1. wurtzite indium phosphide (No. 186): GFN1-xTB (tight binding) cell volume per atom 26.7 Å3/atom; vs experiment: InP (F-43m): volume 25.03 Å³/atom (diffraction)
2. RuWO5 (No. 107): DFT (PBEsol) cell volume per atom 16.9 Å3/atom
3. B2 ScCd (Pm-3m): DFT (PBEsol) cell volume per atom 21.2 Å3/atom
4. Li2CdSnGe2 (No. 160): DFT (PBEsol) cell volume per atom 20.8 Å3/atom
5. TiN (P63/mmc): RPBE cell volume per atom 9.8 Å3/atom; vs experiment: TiN (Fm-3m): volume 9.49 Å³/atom (diffraction)
6. GeSSe (No. 12): rev-vdW-DF2 cell volume per atom 21.9 Å3/atom
7. SnHfSiO6 (No. 3), -2% biaxial strain in the (001) plane: MACE-MPA-0 (machine-learned potential) cell volume per atom 19.8 Å3/atom
8. Mg3H4O5 (P-3m1), +2% uniaxial strain along [1-100]: r²SCAN+D3(BJ) cell volume per atom 8.1 Å3/atom
9. TiSi3O8 (No. 12), +0.75% biaxial strain in the (010) plane: SevenNet-0+D3(BJ) (machine-learned potential) cell volume per atom 8.6 Å3/atom
10. Pd2Ge (No. 194), at 4.5 GPa: DFT (PBEsol) cell volume per atom 14.3 Å3/atom
11. Ba2SrPbO (No. 123), +3.6% biaxial strain in the (001) plane: DFT (PBEsol) cell volume per atom 32.2 Å3/atom
12. ordered GaP0.25As0.75 (No. 6), at 0.5 GPa: PBEsol+D3 cell volume per atom 21.9 Å3/atom
13. B2NP (P3m1), +0.5% uniaxial strain along [1-100]: MACE-MPA-0 (machine-learned potential) cell volume per atom 9.1 Å3/atom
14. Hg2AsBr (No. 156): DFT (PBE) cell volume per atom 34.2 Å3/atom
15. ZrPt2NiSi4 (Pm): DFT (PBEsol) cell volume per atom 15.2 Å3/atom
16. HgZn2S2Se (No. 156): SevenNet-0 (machine-learned potential) cell volume per atom 23.4 Å3/atom